Computed values

Crystal	Symmetry	Case	Theory	Remark	Result	experiment
germanium selenide	-	sheet, in-plane ε<sub>xx</sub> = ε<sub>yy</sub> = +1.5%	WC	-	orientationally averaged effective hole mass (harmonic average) 0.282 m₀	-
N2 Sc1 Y1	I4<sub>1</sub>/amd	-	HSE06 hybrid DFT	-	calculated minimum vertical band gap 0.975 eV	-
ordered ZnSn<sub>0.25</sub>Ge<sub>0.25</sub>Si<sub>0.5</sub>N<sub>2</sub>	P1	-3% [100] uniaxial strain, lateral dimensions fixed	SevenNet-l3i5+D3(BJ) (machine-learned potential)	-	strain energy 10.98 meV atom⁻¹; uniaxial stress (+ tensile, − compressive) -10.36 GPa	-
Bi2S3	R-3m	-	DFT-LDA	-	cell volume per atom 24.4 Å³ per atom	Bi2S3 (Pnma): volume = 25.11 Å³/atom (diffraction)
C2 Ta1 W1	P4/mmm	-	PET-OMat-S (machine-learned potential)	without LO-TO splitting	maximum zone-center phonon frequency (no LO-TO splitting) 587 1/cm	-
Ge1 Si2	Cm	+2% [010] uniaxial strain, lateral dimensions fixed	PET-OMAD-S (machine-learned potential)	-	strain energy 3.796 meV atom⁻¹; uniaxial stress (+ tensile, − compressive) 2.858 GPa	-
ordered GaP<sub>0.875</sub>Sb<sub>0.125</sub>	Cm	+4.5% [010] uniaxial strain, lateral dimensions fixed	HSE06@PBE	-	calculated energy band gap 0.88 eV	-
Ba1 O4 Rh1 Sr1	I4mm	-	PET-OMat-S (machine-learned potential)	-	cell volume per atom 14.9 Å³ per atom	-
rock-salt TaC	Fm-3m	-	LAK	-	cell volume per atom 11.3 Å³ per atom	volume = 11.04 Å³/atom (diffraction)
Al1 As2 Ga2 P1	C2	-	MACE-MPA-0 (machine-learned potential)	-	lowest ω<sub>opt</sub>(Γ) (< 0 if imaginary) 82.62 1/cm	-
CaS3	Pmm2	at 2 GPa	optB86b-vdW	doubtful	electronic DOS in a window of about ±0.2 eV centered on the Fermi energy 0.160 states/eV per atom	-
ordered In<sub>0.75</sub>Ga<sub>0.25</sub>Te<sub>0.5</sub>Se<sub>0.5</sub>	F222	(010) biaxial strain, ε = -0.75%	DFT (PBEsol)	-	calculated energy band gap 0.00 eV	-